Compound & Symmetry & Case & Functional & Remark & Computed VBM–CBM gap [eV] & experiment \\
\hline
trigonal Ag2 Al1 Cu1 & P3m1, trigonal & +0.8% uniaxial strain along [11-20] & PBE+D3 & - & 0.00 & - \\
phi-AgIn2 & I4/mcm, tetragonal & +0.8% biaxial strain in the (001) plane & LDA & - & 0.00 & unstrained AgIn2 (C16, I4/mcm): band gap 0 eV (a metal, no gap) \\
wurtzite AlP & P63mc & +3% uniaxial strain along [11-20] & LDA (VWN) & - & 1.39 & unstrained AlP (phase not stated): band gap 2.45 eV (approximate) \\
hexagonal Se4 Ta1 W1 & P-6m2, hexagonal & +0.5% biaxial strain in the (0001) plane & r2SCAN & - & 0.00 & - \\
MgAgAs-type ScAuSn & - & - & GW (G0W0 from PBEsol) & - & 0.16 & - \\
tetragonal In1 Mn2 Na1 Te4 & I-42m, tetragonal & +1.5% uniaxial strain along [110] & PBE & - & 1.08 & - \\
trigonal Al1 H1 Si1 Sr1 & P3m1, trigonal & - & HSE06@PBE & - & 1.15 & optical gap 0.63 eV (at an unstated temperature, by optical absorption) \\
trigonal ordered InTe0.5Se0.25S0.25 & P3m1, trigonal & - & LDA & doubtful: the gap is so narrow that the bands may be crossed or inverted & 0.07 & - \\